DFT results

Within r²SCAN+U+rVV10, CoTeO4 (space group Pnc2) is found to have a maximal altermagnetic spin-splitting energy of 0.32 eV, an average altermagnetic spin splitting of 0.039 eV and an altermagnetic (AM) stabilisation energy ΔE = min(E_non-AM) − min(E_AM) of 0.0 meV per magnetic atom.
Bi₃O₂S₂Cl (space group I4mm) was studied in r²SCAN+rVV10, where its formation energy equals -1.06 eV per atom.
Within r²SCAN+rVV10, MnO(OH)·2H2O (space group P21) is found to have a theoretical density of 2.84 g/cm3, an energy above the convex hull of competing phases of 31 meV/atom and a cohesive energy E_c of 3.96 eV per atom.
Y3Au3Sb4 (space group I-43d) (compare: elements) was studied in PBE, where its band-gap energy calculated with the Perdew–Burke–Ernzerhof functional equals 0.59 eV.
TlLuS₂ (space group P6₃/mmc) was studied in HSE06, where its net magnetization equals 0.00 μB per atom.
pyrite-type SiAs2 (space group Pa-3) was studied in r²SCAN+rVV10, where its V/N equals 18.3 Å3/atom. Experiment gives it a volume of 18.21 Å³/atom (diffraction).
TbAgO2 (space group R-3m) was studied in r2SCAN, where its formation energy equals -2.48 eV per atom.
Within r2SCAN, TaMn₄Ni (space group P4/mmm) is found to have a formation energy of -0.11 eV per atom.